Simulation summary

Calculations on a (301) slab of Ba₃Sn₂ in P4/mbm, tetragonal with r2SCAN+rVV10 yield a work function of 2.67 eV.
Calculations on BaRuO₄ in P2₁/c, monoclinic with r²SCAN yield a volume of 17.2 Å³/atom.
With r²SCAN, we obtain for ScSbO₄ in Cmmm, orthorhombic a formation energy of -2.56 eV/atom.
Calculations on Sr₄Sn₁₁TaO₁₆ in P1, triclinic with r²SCAN yield a density of 5.93 g/cm³ and a cohesive energy of 4.84 eV/atom.
Calculations on the (001) surface of Nb7P4 in C2/m with r²SCAN yield a surface energy of 2.21 J/m2.
With r2SCAN+rVV10, we obtain for CdI2-type HfTe₂ a formation energy of -0.98 eV/atom.
Calculations on GeSi₂Se₆ in Fdd2, orthorhombic with r2SCAN+rVV10 yield a bulk modulus of 22 GPa.
Calculations on SrGaGeH in P3m1, trigonal with r²SCAN yield a shear modulus of 44 GPa and a Young's modulus of 103 GPa.
Calculations on AgCdInSe₃ in Cm, monoclinic with r2SCAN+rVV10 yield a bulk modulus of 53 GPa.
With r²SCAN, we obtain for CoAlSi in F-43m a density of 4.67 g/cm³, an energy above competing phases of 106 meV/atom, a cohesive energy of 4.65 eV/atom and a states at Fermi level of 0.62 per eV per atom.
With r²SCAN, we obtain for the (111) surface of L12 Mn3Ge in Pm-3m an adsorption energy of H by r2SCAN of -0.72 eV, an adsorption energy of S by r2SCAN of -2.17 eV and an adsorption energy of H less that of S by r2SCAN of 1.45 eV.
Calculations on ZnGa₂S₄ in P4̄2m, tetragonal with the study of doping limits (r2SCAN, against HSE06's band edges) yield a n-type doping limit below the conduction-band bottom of 0.53 eV and a p-type doping limit above the valence-band top of 1.14 eV.
With r2SCAN+rVV10, we obtain for Li₂SrSnTe₄ in I4̄2m, tetragonal a volume of 31.6 Å³/atom.
With PBEsol, we obtain for a (100) slab of orthorhombic MgGeN₂ a surface energy of 1.75 J/m2.
With r2SCAN+rVV10, we obtain for K₂SiSeS₂ in C2/m, monoclinic a density of 2.48 g/cm³, an energy above competing phases of 4 meV/atom and a cohesive energy of 3.83 eV/atom.
With r2SCAN+rVV10, we obtain for PrCuAs₂ in P4/nmm, tetragonal a volume of 20.1 Å³/atom.
Calculations on a (110) slab of anhydrous copper nitroprusside (CuFe(NO)(CN)₅) with HSE06, as a correction to r2SCAN+rVV10 (remark: a learned potential puts a cut that couldn't be used 0.14 J/m² lower) yield an ionisation energy by HSE06 of 10.53 eV and an electron affinity by HSE06 at the most stable face of 6.60 eV.
Calculations on CuHg₂AlSe₄ in Pmn2₁, orthorhombic with HSE06+D3 yield a calculated band gap of 1.04 eV.
Calculations on Mg3Ta2Al18 in Fd-3m with r²SCAN yield a bulk modulus of 94 GPa.
With GW (G0W0 from HSE06), we obtain for Cs₂Ga₂Sb₂O₇ in P3̄m1, trigonal (start: HSE06) a calculated band gap of 6.16 eV.
Calculations on La₅Si₂Bi₂ in Cmce, orthorhombic with r2SCAN+rVV10 yield an elongation of the equilibrium shape of 1.05, a flatness of the equilibrium shape of 1.134, a share of the equilibrium shape on its main form of face of 25 %, a mean surface energy of the equilibrium shape of 0.91 J/m², a formation energy of a 5 nm particle of -0.748 eV per atom and a sphericity of the equilibrium shape of 0.94.
As measured, CaMnO3 (Pnma) has an optical gap of 1.55 eV (at room temperature, from the onset of optical conductivity). Calculations on perovskite CaMnO₃ in Pnma, orthorhombic with HSE06 yield a calculated least direct gap of 2.59 eV.
Calculations on Zr₃GaC₂ in P6₃/mmc, hexagonal with PBEsol yield a formation energy of -0.86 eV/atom.
With PBEsol, we obtain for Oᵢ in Hf₂AlN MAX phase a binding energy of one added O atom of 4.12 eV, a volume that one added O atom takes up of 2.2 Å³ and a change of the cell's net moment with one O atom added of 0.00 μB.
With r²SCAN, we obtain for the (101) surface of Ba3CoO5 in I4/mcm an adsorption energy of H on an anion of -2.25 eV.
Calculations on a (100) slab of FeNbTe₂ in P2₁/c, monoclinic with r2SCAN+rVV10 yield a work function of 4.50 eV.
Calculations on Tb₂Se₃ in Pnma, orthorhombic with HSE06 (remark: 4f levels left out) yield a calculated band gap of 0.92 eV.
With r²SCAN, we obtain for CuMgVO₄ in Cmcm, orthorhombic a magnetic moment of 0.00 μB/atom.
Calculations on chalcopyrite CuAlSe2 in I-42d with HSE06 yield a magnetic moment of 0.00 μB/atom.
Calculations on Y₂TeSe₂ in Immm, orthorhombic (start: r²SCAN) with G0W0 from r2SCAN yield a least direct gap by G0W0 from r2SCAN of 3.02 eV and an excess of the least direct gap over the band gap by G0W0 from r2SCAN of 0.41 eV.
With r²SCAN, we obtain for a (100) slab of antiperovskite MgCo₃C (remark: on the MgCo side of (100), N next to Co and Mg, H to Co) a barrier to splitting adsorbed NH3 in r2SCAN of 0.65 eV, an energy of NH3's fragments side by side in r2SCAN of -1.83 eV and a transition-state energy for splitting NH3 in r2SCAN of -0.196 eV.
Calculations on trechmannite (AgAsS₂) with a search for surface states (r2SCAN+rVV10) (remark: may differ on a face or cut of like energy) yield a calculated reach of empty surface states into the gap of 0.00 eV, a calculated reach of filled surface states into the gap of 0.18 eV and a calculated part of the gap that surface states fill of 0.18 eV.